Compound & Space group & Case & Method & Remark & Result & lab value \\
\hline
ZrTa$_2$Al$_4$ & I4/mmm, #139 & - & HSE06 & doubtful: it includes the strain energy of another functional's geometry & heat of formation -0.45 eV per atom & - \\
ordered Ge$_{0.1875}$Si$_{0.8125}$ & P1, #1 & neutral silicon vacancy defect (site 2 of 7), 32-atom cell, Si-rich & WC & doubtful: it includes the strain energy of another functional's geometry & formation enthalpy 3.01 eV & - \\
Hf6AlAs2 & P-62m & - & HSE06 & - & computed electronic band gap 0.00 eV & - \\
α-SnS & Pnma & - & vdW-DF3-opt1 & - & computed widest gap in the density of states around E$_F$ 0.995 eV; computed energy separation between the highest filled and lowest empty states 0.995 eV & band gap = 1.08 eV (orthorhombic, single crystal, 300 K, indirect, optical absorption) \\
PtPd4Ni4 & I4/mmm & - & PBEsol+DMFT & - & max. long-lived d moment (PM state) 0.530 μB; largest equal-time local magnetic moment of any d shell 1.056 μB; m*/m$_{band}$ 2.123 & - \\
CeCuAl & P-62m & - & rev-vdW-DF2 & - & computed electronic band gap 0.00 eV & - \\
ordered Cd$_{0.75}$Hg$_{0.25}$S$_{0.75}$Se$_{0.25}$ & Cm, #8 & - & r²SCAN & - & m$_e$* 0.10 m_0 & - \\
InSb & P3m1, #156 & - & PBEsol+SOC & - & computed energy separation between the highest filled and lowest empty states 0.000 eV & - \\
ordered GaTe$_{0.375}$Se$_{0.625}$ & Pm, #6 & substitutional bromine on the tellurium site (site 1 of 3), 1 in 6 & r²SCAN+D3(BJ) & doubtful: the k-mesh, or the interpolation on it, may be too coarse & ⟨d⟩ from the doped site to its 3 NNs 2.662 angstrom & - \\
Zn$_2$SnAs$_3$ & Cc, #9 & - & HSE06 & - & computed electronic band gap 0.00 eV & - \\
ordered Hf$_{0.5}$Ti$_{0.5}$Si$_2$ & Pmma, #51 & neutral silicon-on-titanium antisite defect, 48-atom cell, from the pure elements & HSE06 & doubtful: it includes the strain energy of another functional's geometry & formation enthalpy 4.81 eV & - \\
ordered Cd$_{0.25}$Zn$_{0.75}$Se & Amm2, #38 & substitutional tellurium on the selenium site (next to 2 Cd and 2 Zn), 1 in 16 & HSE06 & - & computed widest gap in the density of states around E$_F$ 1.791 eV; computed energy separation between the highest filled and lowest empty states 1.791 eV & Cd0.25Zn0.75Se (alloy, F-43m): band gap = 2.46 eV (film, 15 K, photoluminescence) \\
In3Al3P2As4 & C222 & S substituting for As, 12.5% S & PBEsol & - & computed widest gap in the density of states around E$_F$ 0.855 eV; computed energy separation between the highest filled and lowest empty states 0.000 eV & - \\
Cd4MgHgZn2Te8 & Imm2 & - & HSE06 & - & heat of formation -0.60 eV per atom & - \\
Mg3VRh4 & R-3m & (10-10) surface, 5.0 Å film & HSE06 & - & workfunction 3.87 eV & - \\
Ti$_9$Zn$_3$C$_2$N & P$\bar{3}$m1, #164 & - & PET-MAD-S 1.6 (machine-learned potential) & - & cell volume per atom 13.9 Å³ per atom & - \\
CrSi & P4/nmm & (001) surface, 10.3 Å film & SCAN+rVV10 & - & computed electronic band gap 0.00 eV & bulk CrSi (P213): band gap = 0 eV (metallic, no gap) \\
NaAlP$_2$Se$_6$ & - & neutral aluminum-on-sodium antisite defect in a sheet, 40-atom cell & r²SCAN & - & thickness excluding van der Waals radii 3.469 angstrom; mean radial shift ⟨Δr⟩ of the defect's first neighbours (negative if inward) -0.347 angstrom; displacement d$_{max}$ of the most displaced host atom 0.352 angstrom & - \\
Pd2Au5Ag2 & C2/m & - & PET-OMAD-S (machine-learned potential) & - & cell volume per atom 16.3 Å³ per atom & - \\
Sr$_2$Ti$_2$O$_5$ & P4/mmm, #123 & neutral titanium vacancy defect, 36-atom cell, from the pure elements & PBEsol & - & formation enthalpy 3.43 eV & - \\
Cs2AgAuCl2Br4 & I4/mmm & S substituting for Cl, 1 in 8 & r²SCAN & - & substitution energy E$_{sub}$ 2.74 eV & - \\
FeGe2 & I4/mcm & Sb substituting for Ge, 1 in 16 & HSE06 & doubtful: it includes the strain energy of another functional's geometry & substitution energy E$_{sub}$ 0.24 eV & - \\
ZnSnO$_3$ & R3m, #160 & nanosheet, 3 layers & optPBE-vdW & doubtful & workfunction 5.61 eV & - \\
Ca2AgZn3Sn4 & C222 & Pb substituting for Sn (site 2 of 3), 1 in 12 & r²SCAN+SOC & - & density of electronic states g(E) within roughly 0.4 eV on either side of the Fermi level 0.234 states/eV per atom & - \\
Pd$_3$Au$_2$Cu$_3$ & Pmmm, #47 & substitutional platinum on the palladium site (site 2 of 3), 1 in 12 & r²SCAN & - & cell length a 3.710 angstrom; lattice constant b 3.951 angstrom; lattice parameter c 7.842 angstrom; ⟨d⟩ from the doped site to its 12 NNs 2.710 angstrom; volumetric strain based on volume per atom 0.090 % & - \\
BaPdO$_3$ & C2/m, #12 & (010) face, 11.3 Å film & HSE06 & - & average nearest-neighbor distance 2.122 angstrom; film thickness t from the outermost nuclear positions 10.77 angstrom; shortest interatomic distance d$_{min}$ 1.956 angstrom & - \\
LuBiO$_3$ & Pnma, #62 & - & PBEsol & - & computed widest gap in the density of states around E$_F$ 2.803 eV; computed energy separation between the highest filled and lowest empty states 2.803 eV & - \\
BaPd$_2$GeAs & I4/mmm, #139 & - & r²SCAN & - & computed electronic band gap 0.00 eV & - \\
Mg5ZnSc3As6 & R3 & - & r²SCAN & doubtful: the cell and its end members may not have kept one structure & formation energy referenced to the P$\bar{3}$m1 phases of Mg$_2$ScAs$_2$ and Zn$_2$ScAs$_2$ -1.179 meV atom⁻¹ & - \\
BeZn4S3Te2 & R3m & - & EV93 & doubtful & mean high-frequency relative permittivity 6.383; polarization-averaged long-wavelength refractive index 2.526 & - \\
AgAlO2 & P63/mmc & Pt substituting for Al, 25% Pt & LDA & - & computed widest gap in the density of states around E$_F$ 0.334 eV; computed energy separation between the highest filled and lowest empty states 0.000 eV & undoped AgAlO2 (β, cristobalite type): band gap = 2.95 eV \\
MnFe$_5$Ni$_6$ & C2/m, #12 & (100) face, 18.2 Å film & PBEsol & - & average nearest-neighbor distance 2.447 angstrom; film thickness t from the outermost nuclear positions 16.27 angstrom; shortest interatomic distance d$_{min}$ 2.432 angstrom & - \\